First-principles data

According to r2SCAN, Al2NiRu in #225 has a cell length a of 5.846 Å, a volumetric mass density of 7.106 g/cm³ and a nearest-neighbor distance averaged over all atoms of 2.531 Å.
According to r2SCAN, WNbB2 in #38 has a cell length a of 3.124 Å, a unit-cell parameter b of 3.229 Å, a c of 8.587 Å, a volumetric mass density of 11.44 g/cm³ and a nearest-neighbor distance averaged over all atoms of 2.115 Å.
At the r2SCAN level, BiPtBaO6 in #149 (+0.5% axial strain in the [11-20] direction) shows a cell length a of 5.441 Å, a c of 5.755 Å, a volumetric mass density of 7.145 g/cm³, a nearest-neighbor distance averaged over all atoms of 2.069 Å, a distance from barium to the closest atom in its first coordination shell of 2.684 Å and a maximum first-shell bond length around barium of 2.689 Å.
At the r2SCAN level, GaIrMg in #107 ((001) in-plane biaxial strain of +2%) shows a cell length a of 3.227 Å, a c of 8.844 Å, a volumetric mass density of 10.32 g/cm³, a nearest-neighbor distance averaged over all atoms of 2.659 Å, a distance from gallium to the closest atom in its first coordination shell of 2.614 Å and a strain perpendicular to the (001) plane of -2.514 %.
According to r2SCAN, KScSe2 in P-3m1 has a cell length a of 3.972 Å, a c of 7.727 Å, a volumetric mass density of 3.806 g/cm³ and a nearest-neighbor distance averaged over all atoms of 2.879 Å.
According to r2SCAN, BaSrNb2O6 in Fm-3m has a cell length a of 8.139 Å, a volumetric mass density of 6.244 g/cm³, a nearest-neighbor distance averaged over all atoms of 2.203 Å, a distance from barium to the closest atom in its first coordination shell of 2.877 Å and a maximum first-shell bond length around barium of 2.877 Å.
According to r2SCAN, PbRh4Y4Si3 in #107 has a cell length a of 5.880 Å, a c of 13.82 Å, a volumetric mass density of 7.358 g/cm³ and a nearest-neighbor distance averaged over all atoms of 2.657 Å.
At the r2SCAN level, NaBr in #136 (remark: doubtful: two programs disagree under PBEsol) shows a cell length a of 7.751 Å and a c of 4.829 Å.
According to r2SCAN, TaMoN2 in P321 has a cell length a of 5.170 Å, a c of 5.757 Å, a volumetric mass density of 11.40 g/cm³ and a nearest-neighbor distance averaged over all atoms of 2.050 Å.
Measurements on PbO (Pbcm) find a = 5.489, b = 5.891, c = 4.775 Å (diffraction, on the paper's own axes). Measurements on unstrained PbO (β, orthorhombic (massicot), Pbcm) find a density of 9.6 g/cm³. At the r2SCAN+rVV10 level, massicot (PbO) ((100) in-plane biaxial strain of -0.5%) shows a cell length a of 5.947 Å, a unit-cell parameter b of 5.481 Å, a c of 4.683 Å, a volumetric mass density of 9.713 g/cm³, a nearest-neighbor distance averaged over all atoms of 2.227 Å and a distance from oxygen to the closest atom in its first coordination shell of 2.227 Å.
At the r2SCAN level, AlGaScN3 in #156 (-0.5% axial strain in the [1-100] direction) shows a cell length a of 3.016 Å, a c of 7.351 Å, a volumetric mass density of 5.248 g/cm³, a nearest-neighbor distance averaged over all atoms of 2.099 Å, a distance from scandium to the closest atom in its first coordination shell of 2.187 Å and a maximum first-shell bond length around scandium of 2.198 Å.
According to r2SCAN, Ga2NSb in #26 (+1.2% axial strain in the [100] direction) has a cell length a of 3.738 Å, a unit-cell parameter b of 6.586 Å, a c of 6.114 Å, a volumetric mass density of 6.072 g/cm³, a nearest-neighbor distance averaged over all atoms of 2.165 Å and a distance from antimony to the closest atom in its first coordination shell of 2.602 Å.
According to PBEsol, Bi5Sr in #12 has a cell length a of 8.576 Å, a unit-cell parameter b of 10.95 Å, a c of 5.139 Å, a volumetric mass density of 9.764 g/cm³, a nearest-neighbor distance averaged over all atoms of 3.220 Å and a mean bond length at the Sr site for 14-fold coordination of 3.714 Å.
In the lab, CH5NO2 (Pc) shows a = 3.775, b = 4.674, c = 9.095 Å (single crystal, 200 K, single-crystal X-ray diffraction, on the paper's own axes). According to r2SCAN+D3(BJ), CH5NO2 in #7 (at 3 GPa) has a cell length a of 3.351 Å, a unit-cell parameter b of 4.517 Å, a c of 8.819 Å, a volumetric mass density of 1.569 g/cm³, a nearest-neighbor distance averaged over all atoms of 1.098 Å and a distance from carbon to the closest atom in its first coordination shell of 1.105 Å.
According to PBEsol, AlAu3 in #71 has a cell length a of 3.618 Å, a unit-cell parameter b of 4.214 Å, a c of 8.639 Å, a volumetric mass density of 15.58 g/cm³ and a nearest-neighbor distance averaged over all atoms of 2.684 Å.
According to r2SCAN+rVV10, MoZrSe3Te in #156 (at 2 GPa) has a cell length a of 3.478 Å, a c of 13.11 Å, a volumetric mass density of 6.669 g/cm³, a nearest-neighbor distance averaged over all atoms of 2.638 Å, a distance from molybdenum to the closest atom in its first coordination shell of 2.565 Å and a maximum first-shell bond length around molybdenum of 2.567 Å.
At the r2SCAN level, Sc2SbSe in #187 shows a cell length a of 4.008 Å, a c of 6.730 Å, a volumetric mass density of 5.155 g/cm³ and a nearest-neighbor distance averaged over all atoms of 2.847 Å.
Measurements on unstrained ZnS (16-layer polytype, P63mc) find a = 3.82, c = 50.08 Å (diffraction). Measurements on unstrained ZnS (wurtzite, P63mc) find a density of 4.102 g/cm³. At the r2SCAN level, ZnS in #186 ((0001) in-plane biaxial strain of +1%) shows a cell length a of 3.848 Å, a c of 49.50 Å, a volumetric mass density of 4.078 g/cm³, a nearest-neighbor distance averaged over all atoms of 2.337 Å, a distance from zinc to the closest atom in its first coordination shell of 2.336 Å and a maximum first-shell bond length around zinc of 2.349 Å.
Experiment gives Bi2YO4Br (P4/mmm) a = 3.868, c = 9.144 Å (diffraction). According to r2SCAN, Bi2YO4Br in #123 has a cell length a of 3.879 Å, a c of 9.259 Å, a volumetric mass density of 7.757 g/cm³ and a nearest-neighbor distance averaged over all atoms of 2.406 Å.
At the r2SCAN level, InGa2Al2N5 in Cm shows a cell length a of 16.76 Å, a unit-cell parameter b of 3.202 Å, a c of 4.532 Å, a volumetric mass density of 5.365 g/cm³, a nearest-neighbor distance averaged over all atoms of 1.925 Å and a β (conventional cell) of 105.7 deg.
At the r2SCAN level, Pb6S5Se in P-3m1 shows a cell length a of 4.248 Å, a c of 20.82 Å, a volumetric mass density of 7.568 g/cm³ and a nearest-neighbor distance averaged over all atoms of 2.997 Å.
At the r2SCAN+D3(BJ) level, SnHf2S2Se4 in #156 ((0001) in-plane biaxial strain of -3%) shows a cell length a of 3.617 Å, a c of 18.62 Å, a volumetric mass density of 6.733 g/cm³, a nearest-neighbor distance averaged over all atoms of 2.599 Å, a distance from tin to the closest atom in its first coordination shell of 2.562 Å and a maximum first-shell bond length around tin of 2.652 Å.
At the r2SCAN level, Nb2Ba2O7 in #12 (at 4 GPa) shows a cell length a of 8.128 Å, a unit-cell parameter b of 8.260 Å, a c of 5.542 Å, a volumetric mass density of 5.133 g/cm³, a nearest-neighbor distance averaged over all atoms of 1.973 Å and a distance from oxygen to the closest atom in its first coordination shell of 1.819 Å.
According to r2SCAN, GaInBP3 in #186 ((0001) in-plane biaxial strain of -3%) has a cell length a of 3.615 Å, a c of 19.17 Å, a volumetric mass density of 4.413 g/cm³, a nearest-neighbor distance averaged over all atoms of 2.191 Å, a distance from gallium to the closest atom in its first coordination shell of 2.284 Å and a maximum first-shell bond length around gallium of 2.298 Å.